First-principles data

formula, space group, case, measured, functional, remark, result
CdZnIn4O8, F-43m, -, -, MACE-MPA-0 (machine-learned potential), -, frequency of the lowest Γ-point optical mode (negative values denote imaginary frequencies) 76.34 cm⁻¹
tetragonal BaPd2P2, "P4/mmm, No. 123", at p = 1 GPa, -, PBE, -, frequency of the lowest Γ-point optical mode (negative values denote imaginary frequencies) 83.41 cm⁻¹
TiSiO4, Cmmm, +1% uniaxial strain along [001], -, PBE, -, frequency of the lowest Γ-point optical mode (negative values denote imaginary frequencies) 34.17 cm⁻¹
tetragonal SiGe, "I-4m2, No. 119", (001) in-plane biaxial strain of -1.6%, -, PET-OMAD-S (machine-learned potential), -, frequency of the lowest Γ-point optical mode (negative values denote imaginary frequencies) 79.46 cm⁻¹
cubic SnS2O6, "Pa-3, No. 205", -, -, PBEsol, -, frequency of the lowest Γ-point optical mode (negative values denote imaginary frequencies) -42.08 cm⁻¹
tetragonal HfCrFe2, "P4/mmm, No. 123", -, -, PBEsol, -, frequency of the lowest Γ-point optical mode (negative values denote imaginary frequencies) 102.8 cm⁻¹
cubic antiperovskite Ba3NSb, Pm-3m, -, -, PBE, doubtful, frequency of the lowest Γ-point optical mode (negative values denote imaginary frequencies) -137.2 cm⁻¹
orthorhombic Sn2GeSi, "Pmm2, No. 25", "+2% biaxial strain in (001), no Poisson relaxation", -, PBE, -, frequency of the lowest Γ-point optical mode (negative values denote imaginary frequencies) 61.99 cm⁻¹
tetragonal SnSi2Ge3, "I-4m2, No. 119", (001) in-plane biaxial strain of +2%, -, PBE, -, frequency of the lowest Γ-point optical mode (negative values denote imaginary frequencies) 61.73 cm⁻¹
Cs2RbI3, I4/mmm, "+3% uniaxial strain along [001], other dimensions held", -, PBEsol, -, frequency of the lowest Γ-point optical mode (negative values denote imaginary frequencies) 20.01 cm⁻¹
Cd3Zn, Pm-3m, -, -, PBE, -, frequency of the lowest Γ-point optical mode (negative values denote imaginary frequencies) 53.48 cm⁻¹
CuGaSeTe, I212121, +3% biaxial strain in the (001) plane, -, PET-MAD-S 1.6 (machine-learned potential), -, frequency of the lowest Γ-point optical mode (negative values denote imaginary frequencies) 56.73 cm⁻¹
BaAlSiH, P3m1, -, -, SCAN, -, frequency of the lowest Γ-point optical mode (negative values denote imaginary frequencies) 141.6 cm⁻¹
monoclinic Zr2Nb2WRe, "C2/m, No. 12", -, -, SevenNet-l3i5 (machine-learned potential), -, frequency of the lowest Γ-point optical mode (negative values denote imaginary frequencies) 80.57 cm⁻¹
rhombohedral AgInSSe, "R3m, No. 160", -, -, PET-OMat-S (machine-learned potential), -, frequency of the lowest Γ-point optical mode (negative values denote imaginary frequencies) 62.28 cm⁻¹
tetragonal LiBiO2, "P4mm, No. 99", -, -, vdW-DF2, -, frequency of the lowest Γ-point optical mode (negative values denote imaginary frequencies) 196.9 cm⁻¹
monoclinic Ir2PdNiSi4, "Pm, No. 6", -, -, MACE-MPA-0 (machine-learned potential), -, frequency of the lowest Γ-point optical mode (negative values denote imaginary frequencies) 79.33 cm⁻¹
tetragonal Sb2CoNiO6, "P4mm, No. 99", -, -, SevenNet-0 (machine-learned potential), -, frequency of the lowest Γ-point optical mode (negative values denote imaginary frequencies) -140.7 cm⁻¹
wurtzite magnesium selenide, "P63mc, No. 186", -, -, r²SCAN, -, frequency of the lowest Γ-point optical mode (negative values denote imaginary frequencies) 60.41 cm⁻¹
rhombohedral In2TeO, "R-3m, No. 166", -, -, SevenNet-0 (machine-learned potential), -, frequency of the lowest Γ-point optical mode (negative values denote imaginary frequencies) -159.6 cm⁻¹
rhombohedral Pb3CdSSe3, "R3m, No. 160", -, -, PBE, -, frequency of the lowest Γ-point optical mode (negative values denote imaginary frequencies) 38.95 cm⁻¹
tetragonal KScO2, "I41/amd, No. 141", -, -, PBEsol, -, frequency of the lowest Γ-point optical mode (negative values denote imaginary frequencies) -313.4 cm⁻¹; mean electronic dielectric constant ε∞ 4.338; isotropically averaged refractive index n(λ → ∞) 2.083; extraordinary minus ordinary refractive index 0.066
CuPt-ordered InGaAs2, "R3m, No. 160", -, -, PET-MAD-S 1.6 (machine-learned potential), -, frequency of the lowest Γ-point optical mode (negative values denote imaginary frequencies) 52.57 cm⁻¹
wurtzite silicon carbide, -, -, "electronic permittivity = 6.51 (in the basal plane, long-wavelength limit of Cauchy fit to measured indices), refractive index = 2.6686 (2H, at 500 nm); SiC (moissanite, P63mc): size of the birefringence = 0.043 (synthetic)", PBEsol, -, frequency of the lowest Γ-point optical mode (negative values denote imaginary frequencies) 253.4 cm⁻¹; mean electronic dielectric constant ε∞ 7.156; isotropically averaged refractive index n(λ → ∞) 2.675; extraordinary minus ordinary refractive index 0.070